## GaScO3 (space group R-3), on the lattice of GaAlO3
PBEsol results
average nearest-neighbour interatomic distance: 1.869 Å
average distance from the Sc site to its 6 nearest neighbors: 2.019 Å

## TaVWN3 (space group Amm2), +2.4% uniaxial strain along [001], other dimensions held
PBEsol results
density of states within about 0.2 eV of the Fermi energy: 0.422 states/eV per atom
strain-induced change in total energy: 11.05 meV/atom
uniaxial normal stress (compression negative): 14.98 GPa

## CoPd₂NiGe₄ (space group Pm), -1.5% (001) biaxial strain
PBE results
density of states within about 0.2 eV of the Fermi energy: 0.327 states/eV per atom
strain-induced change in total energy: 4.497 meV/atom
average in-plane normal stress (+ tensile, − compressive): -3.176 GPa

## Cu₂InGaO₄ (space group C2/m)
PBEsol results
volume per atom: 12.2 Å3/atom

## rock-salt ScS (space group Fm3̄m), +3% (111) biaxial strain
r²SCAN results
volume per atom: 18.2 Å3/atom
measured: unstrained ScS (Fm-3m): volume = 17.23 Å³/atom (diffraction)

## Ba3GeSe4 (space group Pm-3m)
revPBE results
incompressibility: 34 GPa

## LuAlO3 (space group P63/mmc)
r²SCAN results
hole effective mass mh* harmonically averaged over directions: 1.203 m₀

## Ba₃Al₂Si₂ (space group Immm), +3% equibiaxial strain in (010), other strain components zero
PBEsol results
density of states within about 0.2 eV of the Fermi energy: 0.480 states/eV per atom
average in-plane normal stress (+ tensile, − compressive): 2.446 GPa